r²SCAN+D3(BJ)-ATM run on ZrVSb (space group I4/mmm) finished: cell volume per atom = 19 Å3/atom
HISS run on Be3Mn4Si3O12S (space group P-43n) (remark: not the ground state) finished: cell volume per atom = 12 Å3/atom [measured: volume 12.14 Å³/atom (diffraction)]
WC run on Mg2HfO4 (space group C2/m) finished: cell volume per atom = 13 Å3/atom
r²SCAN run on SrPd2Al (space group Pmmn) finished: cell volume per atom = 22 Å3/atom
GGA-PBEsol run on ZnInGaSnN4 (space group Pm) finished: cell volume per atom = 13 Å3/atom
GGA-PBEsol run on CaTaNbRu3 (space group I4/mmm) finished: cell volume per atom = 17 Å3/atom
r²SCAN run on Ru2CuAl3 (space group P4/mmm) finished: cell volume per atom = 13 Å3/atom
DFT-LDA run on ordered Hf0.5Ti0.5Pd2 (space group Cmmm) finished: cell volume per atom = 15 Å3/atom
GGA-PBEsol run on NiCo4 (space group I4/mmm) finished: cell volume per atom = 10 Å3/atom
GGA-PBEsol run on O'3-sodium nickel dioxide (space group C2/m) finished: cell volume per atom = 10 Å3/atom [measured: volume 9.98 Å³/atom (diffraction)]
GGA-PBEsol run on Pd8AgGa2 (space group C2/m) finished: cell volume per atom = 15 Å3/atom
GGA-PBEsol run on ordered Si0.5Sn0.5 (space group P4_322) finished: cell volume per atom = 27 Å3/atom
GGA-PBEsol run on Sc4AuGa3 (space group P4/mmm) finished: cell volume per atom = 18 Å3/atom
GGA-PBEsol run on BaGe2 (space group P6/mmm) finished: cell volume per atom = 27 Å3/atom [measured: BaGe2 (I41/amd): volume 27.93 Å³/atom (diffraction)]
CHGNet 0.3.0+D3(BJ) (machine-learned potential) run on CsIF (space group I4/mmm) (remark: doubtful: it relaxed to a cell whose proportions differ from the given one's by over 8%) finished: cell volume per atom = 34 Å3/atom
GGA-PBEsol run on SrRuSn3 (space group I4mm) finished: cell volume per atom = 25 Å3/atom
MACE-MPA-0 (machine-learned potential) run on TaRu2RhAl2 (space group P4mm) finished: cell volume per atom = 14 Å3/atom
r²SCAN run on In2NbVO8 (space group Amm2) finished: cell volume per atom = 14 Å3/atom
MACE-MPA-0 (machine-learned potential) run on Cr8Co (space group I4/mmm) finished: cell volume per atom = 12 Å3/atom
SevenNet-0 (machine-learned potential) run on Ga4B2N4AsP (space group Cm) finished: cell volume per atom = 12 Å3/atom
GGA-PBEsol run on InGaTe3 (space group C2) finished: cell volume per atom = 33 Å3/atom
r²SCAN+D3(BJ)-ATM run on SrScAgSSe2 (space group Cmcm) finished: cell volume per atom = 23 Å3/atom
r²SCAN run on Ti5Mo3 (space group P4/mmm) finished: cell volume per atom = 16 Å3/atom
PET-MAD-S 1.6 (machine-learned potential) run on Zr4ZnGa (space group P4/mcc) finished: cell volume per atom = 20 Å3/atom